Q: What does GGA-PBEsol give for Mg2HgGe (Fm-3m)?
A: The V/N is 20 Å3/atom.

Task: estimate the GGA-PBEsol result for AgCuSrGeS3Se (P1).
Answer: V/N 21 Å3/atom

Task: estimate the mBEEF result for ReB2-type RuB2 (P6_3/mmc).
Answer: V/N 9 Å3/atom
Experimentally, RuB2 (Pmmn) has a volume of 8.97 Å³/atom (diffraction).

Q: What does PET-MAD-S 1.6 (machine-learned potential) give for CuCsF5 (Immm)?
A: The V/N is 16 Å3/atom.

Task: estimate the DFT-LDA result for CsHO (Cmc2_1).
Answer: V/N 16 Å3/atom

Q: What does MS2 give for cubic GaSb?
A: The V/N is 29 Å3/atom.

Task: estimate the MACE-MPA-0 (machine-learned potential) result for Al2In4P3Sb3 (P3m1) (-1.6% strain applied along the [11-20] axis).
Answer: V/N 29 Å3/atom

Task: estimate the GGA-PBEsol result for Au3Cu (P4/mmm).
Answer: V/N 16 Å3/atom
In experiments on Au3Cu (Pm-3m), the volume is 17.07 Å³/atom (diffraction).

Q: What does PET-MAD-S 1.6 (machine-learned potential) give for TlInS (Cmcm)?
A: The V/N is 28 Å3/atom.

Task: estimate the CHGNet 0.3.0 (machine-learned potential) result for VMg2O3 (C2/m) (remark: doubtful).
Answer: V/N 10 Å3/atom

Q: What does BEEF-vdW give for MoTaSe2Te2 (P3m1) ((0001) biaxial strain, ε = +1.6%)?
A: The V/N is 26 Å3/atom.

Q: What does MACE-MPA-0 (machine-learned potential) give for NbInNa2O4 (I-42m) (remark: doubtful: it relaxed to a cell whose proportions differ from the given one's by over 8%)?
A: The V/N is 18 Å3/atom.